With LDA, we obtain for trigonal ordered In0.5Ga0.5Sb in P3m1, no. 156 (remark: doubtful) an elastic constant C44 of 21.65 GPa, a VRH Poisson's ratio of 0.274, an empirically predicted hardness H_V of 3.991 GPa, a polycrystalline longitudinal sound velocity of 3.834 km/s, a shear sound speed (polycrystalline) of 2.138 km/s and a Debye temperature from elastic constants of 226.3 K. With SevenNet-0 (machine-learned potential), we obtain for FePtNi2 in R-3m an elastic constant C44 of 53.24 GPa, a VRH Poisson's ratio of 0.372, a polycrystalline longitudinal sound velocity of 5.134 km/s, a shear sound speed (polycrystalline) of 2.320 km/s and a Debye temperature from elastic constants of 336.1 K. Calculations on trigonal PbOsPAs in P3m1, no. 156 with PBE yield an elastic constant C44 of -4.89 GPa. Calculations on Ba2ZrNbO6 in P4/mmm with SevenNet-l3i5 (machine-learned potential) yield an elastic constant C44 of 63.60 GPa, a VRH Poisson's ratio of 0.283, a polycrystalline longitudinal sound velocity of 6.385 km/s, a shear sound speed (polycrystalline) of 3.512 km/s and a Debye temperature from elastic constants of 473.7 K. Calculations on Fe2CoPt2 in I4mm with PET-OMat-S (machine-learned potential) yield an elastic constant C44 of 90.46 GPa, a VRH Poisson's ratio of 0.352, a polycrystalline longitudinal sound velocity of 4.426 km/s, a shear sound speed (polycrystalline) of 2.114 km/s and a Debye temperature from elastic constants of 298.1 K. Experiment gives Te (P3121) a C44 of 32.7 GPa (single crystal), a Poisson's ratio of 0.33 (hexagonal), a longitudinal speed of sound of 2610 m/s (hexagonal, 293 K), a transverse speed of sound of 1.41 km/s (polycrystal, 98% dense, ultrasonic pulse-echo) and a Debye temperature of 153 K (low temperature limit). With LDA, we obtain for trigonal Te in P3121 (remark: doubtful) an elastic constant C44 of 55.46 GPa, a VRH Poisson's ratio of 0.245, a polycrystalline longitudinal sound velocity of 3.494 km/s, a shear sound speed (polycrystalline) of 2.030 km/s and a Debye temperature from elastic constants of 211.7 K. With MACE-MPA-0 (machine-learned potential), we obtain for Lu2CoIn3 in P63/mmc an elastic constant C44 of 43.48 GPa. In the lab, Th (Fm-3m) shows a C44 of 46.63 GPa (α, fcc, single crystal, 240 K), a Poisson's ratio of 0.26 (298 K), a longitudinal speed of sound of 2.849 km/s, a transverse speed of sound of 1.574 km/s (cubic, 0 K) and a Debye temperature of 163 K (low temperature limit). Calculations on alpha-Th (initial structure: fcc) with LDA yield an elastic constant C44 of 64.47 GPa, a VRH Poisson's ratio of 0.231, a polycrystalline longitudinal sound velocity of 3.025 km/s, a shear sound speed (polycrystalline) of 1.790 km/s and a Debye temperature from elastic constants of 190.2 K.